{"formula": "kesterite ZnCu2GeTe4", "xc": "r2SCAN+rVV10", "modulus of elasticity in shear [GPa]": 26.9, "Young modulus [GPa]": 69.8, "Poisson's ratio σ": 0.30, "D_calc [g cm⁻³]": 6.02, "incompressibility K [GPa]": 57.1, "universal anisotropy index A^U": 0.72, "experiment": "ZnCu2GeTe4 (stannite, I-42m): density = 6.067 g/cm³ (300 K, X-ray)"}
{"formula": "HfAg2TeO6", "sg": "Fm-3m", "xc": "DFT (r2SCAN)", "modulus of elasticity in shear [GPa]": 95.7, "Young modulus [GPa]": 246, "Poisson's ratio σ": 0.29, "D_calc [g cm⁻³]": 8.22, "incompressibility K [GPa]": 193, "universal anisotropy index A^U": 0.70}
{"formula": "AlSc3", "sg": "Pm-3m", "xc": "DFT (r2SCAN)", "modulus of elasticity in shear [GPa]": 45.3, "Young modulus [GPa]": 110, "Poisson's ratio σ": 0.22, "D_calc [g cm⁻³]": 3.07, "incompressibility K [GPa]": 65.1, "universal anisotropy index A^U": 0.23}
{"formula": "V3BiBa2O11", "sg": "P2_1/c", "xc": "DFT (r2SCAN)", "modulus of elasticity in shear [GPa]": 25.2, "Young modulus [GPa]": 66.0, "Poisson's ratio σ": 0.31, "D_calc [g cm⁻³]": 5.07, "incompressibility K [GPa]": 55.8, "universal anisotropy index A^U": 1.3}
{"formula": "LaSr3As3", "sg": "P2_13", "xc": "r2SCAN+rVV10", "modulus of elasticity in shear [GPa]": 28.4, "Young modulus [GPa]": 70.4, "Poisson's ratio σ": 0.24, "D_calc [g cm⁻³]": 5.06, "incompressibility K [GPa]": 45.5, "universal anisotropy index A^U": 0.32}
{"formula": "cesium nickel chloride (CsNiCl3)", "sg": "P6_3/mmc", "xc": "r2SCAN+U+rVV10", "modulus of elasticity in shear [GPa]": 12.4, "Young modulus [GPa]": 31.3, "Poisson's ratio σ": 0.27, "D_calc [g cm⁻³]": 3.82, "incompressibility K [GPa]": 22.2, "universal anisotropy index A^U": 0.98, "experiment": "bulk modulus = 22 GPa (295 K, from ultrasonic elastic constants)"}
{"formula": "Pd5MnS", "sg": "P4/mmm", "xc": "DFT (r2SCAN)", "modulus of elasticity in shear [GPa]": 49.8, "Young modulus [GPa]": 135, "Poisson's ratio σ": 0.36, "D_calc [g cm⁻³]": 9.68, "incompressibility K [GPa]": 156, "universal anisotropy index A^U": 0.37}
{"formula": "AlAu6Mg8", "sg": "R-3", "xc": "DFT (r2SCAN)", "modulus of elasticity in shear [GPa]": 35.3, "Young modulus [GPa]": 92.0, "Poisson's ratio σ": 0.30, "D_calc [g cm⁻³]": 7.94, "incompressibility K [GPa]": 77.9, "universal anisotropy index A^U": 0.22}
{"formula": "Ga3Nb4Ti2C3", "sg": "C2/c", "xc": "DFT (r2SCAN)", "modulus of elasticity in shear [GPa]": 108, "Young modulus [GPa]": 268, "Poisson's ratio σ": 0.25, "D_calc [g cm⁻³]": 6.99, "incompressibility K [GPa]": 177, "universal anisotropy index A^U": 0.12}
{"formula": "BaLa8Co4", "sg": "I4/m", "xc": "DFT (r2SCAN)", "modulus of elasticity in shear [GPa]": 9.9, "Young modulus [GPa]": 26.7, "Poisson's ratio σ": 0.35, "D_calc [g cm⁻³]": 5.94, "incompressibility K [GPa]": 28.7, "universal anisotropy index A^U": 0.79}
{"formula": "CuFe5(PO4)6", "sg": "R3", "xc": "r2SCAN+U", "modulus of elasticity in shear [GPa]": 57.9, "Young modulus [GPa]": 154, "Poisson's ratio σ": 0.33, "D_calc [g cm⁻³]": 3.57, "incompressibility K [GPa]": 151, "universal anisotropy index A^U": 0.11}
{"formula": "GaAg2Te3", "sg": "Cc", "xc": "r2SCAN+rVV10", "modulus of elasticity in shear [GPa]": 9.1, "Young modulus [GPa]": 25.9, "Poisson's ratio σ": 0.41, "D_calc [g cm⁻³]": 6.13, "incompressibility K [GPa]": 49.5, "universal anisotropy index A^U": 2.1}
{"formula": "Fe4AlGe", "sg": "C2/m", "xc": "DFT (r2SCAN)", "modulus of elasticity in shear [GPa]": 70.8, "Young modulus [GPa]": 184, "Poisson's ratio σ": 0.30, "D_calc [g cm⁻³]": 7.20, "incompressibility K [GPa]": 152, "universal anisotropy index A^U": 3.5}
{"formula": "alumina (Al2O3)", "sg": "C2/m", "xc": "DFT (r2SCAN)", "modulus of elasticity in shear [GPa]": 55.7, "Young modulus [GPa]": 148, "Poisson's ratio σ": 0.33, "D_calc [g cm⁻³]": 3.08, "incompressibility K [GPa]": 141, "universal anisotropy index A^U": 3.8, "experiment": "density = 3.56 g/cm³ (θ, 293 K); Al2O3 (R-3c): Poisson's ratio = 0.22 (ceramic, sintered); Al2O3 (corundum, R-3c): Young's modulus = 380 GPa (synthetic); Al2O3 (phase not stated): shear modulus = 154 GPa (296 K, fiber, 20 um diameter), bulk modulus = 255 GPa (single crystal, adiabatic, Birch-Murnaghan fit, shock-wave Hugoniot)"}
{"formula": "Pd2MgSc", "sg": "Fm-3m", "xc": "DFT (r2SCAN)", "modulus of elasticity in shear [GPa]": 34.0, "Young modulus [GPa]": 92.7, "Poisson's ratio σ": 0.36, "D_calc [g cm⁻³]": 6.95, "incompressibility K [GPa]": 112, "universal anisotropy index A^U": 0.76}
{"formula": "NaTiVS4", "sg": "Cm", "xc": "DFT (r2SCAN)", "modulus of elasticity in shear [GPa]": 23.0, "Young modulus [GPa]": 58.7, "Poisson's ratio σ": 0.27, "D_calc [g cm⁻³]": 2.92, "incompressibility K [GPa]": 40.4, "universal anisotropy index A^U": 3.1}